Calculated properties

crystal	space group	system	functional	remark	calculated band gap [eV]	experiment
CoBi$_{2}$GeO$_{6}$	R3	-1.5% biaxial strain in the (0001) plane	DFT (PBE)	-	0.00	-
Sn$_{2}$ZrS$_{5}$Se	P3m1	-	GLLB-SC	-	1.42	-
CsAu$_{3}$Se$_{2}$	P$\bar{3}$m1	on the lattice of CsAu3S2	DFT (PBEsol)	-	1.33	-
boron nitride	P$\bar{6}$m2	+1.6% biaxial strain in the (0001) plane	PBE0@PBE	-	6.27	unstrained BN (P-6m2): optical gap = 6.04 eV (deep-UV cryogenic micro-photoluminescence of the exciton)
Mo$_{4}$Se$_{3}$Te$_{5}$	P3m1	+1.12% shear strain between [1-100] and [0001]	rev-vdW-DF2	doubtful: the gap is so narrow that the bands may be crossed or inverted	0.06	-
Al$_{3}$GaS$_{6}$	R3	-	DFT (PBEsol)	-	1.84	-
AgInI$_{4}$	R$\bar{3}$m	-	optB88-vdW	-	0.00	-
W3MoSe8	P-6m2	at 2 GPa	DFT (PBE)	-	0.70	-
Cs$_{2}$IBr	Fm$\bar{3}$m	+1.6% biaxial strain in the (001) plane	GW (G0W0 from PBE)	-	6.06	-
spinel MgNi$_{2}$O$_{4}$	-	no spin	HSE06 hybrid DFT	-	0.00	-
Ga$_{2}$AlSb$_{3}$	Cc	-	DFT (PBE)	-	0.29	-
Zn6WTeN8	Pm	-2.4% uniaxial strain along [001]	HSE06@PBE	-	2.54	-
AsNbO$_{4}$	Cmmm	-	DFT (PBE)	-	0.22	-
Ga3AlO6	Cm	-0.5% biaxial strain in the (100) plane	PBE0@PBE	-	4.93	Al0.5Ga1.5O3 (alloy, monoclinic beta, C2/m): band gap = 5.15 eV (film, XPS energy loss onset)
SnGe3	P3m1	+4.5% shear strain between [1-100] and [11-20]	r2SCAN+rVV10	-	0.00	-
BaSrRuHfO6	F-43m	-	HSEsol	-	0.00	-
Ga$_{5}$AlP$_{4}$As$_{2}$	P3m1	-0.8% uniaxial strain along [11-20]	HSE06@PBE	-	1.00	-
MgZn$_{3}$Sn$_{2}$Si$_{2}$N$_{8}$	C2	-	PBE+D3(BJ)	-	1.55	-
33R-silicon carbide	R3m	-	DFT (PBEsol)	-	1.88	band gap = 3.0 eV (33R)
Rb$_{4}$SnS$_{4}$	P$\bar{4}$3m	on the lattice of Cs4SnS4	PBEsol0	-	3.43	-
AlN	F-43m	at 3 GPa	vdW-DF-C09	-	3.26	AlN (zincblende, F-43m) at ambient pressure: band gap = 5.34 eV
In4Ga3PAs6	R3m	-1% uniaxial strain along [0001]	DFT (PBE)	-	0.00	-
ScAlN$_{2}$	P3m1	-3% biaxial strain in the (0001) plane	HSE06 hybrid DFT	-	4.22	-
hexagonal lanthanum oxide	-	-	DFT (PBE)	-	3.85	band gap = 5.5 eV